First-principles data

Rb₂Pa₂O₅F₂ (I4/mmm) by r²SCAN → average volume per atom 19.5 A^3/atom
NpHfN₂Te (P2₁/m) by r²SCAN → average volume per atom 19.5 A^3/atom
Zr₂AlSi₃ (Amm2) by r²SCAN → average volume per atom 17.1 A^3/atom
VOF₃ (Pna2₁) by r²SCAN+rVV10 → average volume per atom 12.4 A^3/atom [observed: VOF3 (P21/c): volume = 13.02 Å³/atom (183 K, diffraction)]
Cs₂TlCu₂Cl₆ (C2/m) by r²SCAN+rVV10 → average volume per atom 31.4 A^3/atom
Ba2In5Al3 (P-4m2) by r²SCAN → average volume per atom 27.6 A^3/atom
CeOS (P4/nmm) by r²SCAN → average volume per atom 16.7 A^3/atom
Ni7Zn3 (C2/m) by r²SCAN → average volume per atom 11.1 A^3/atom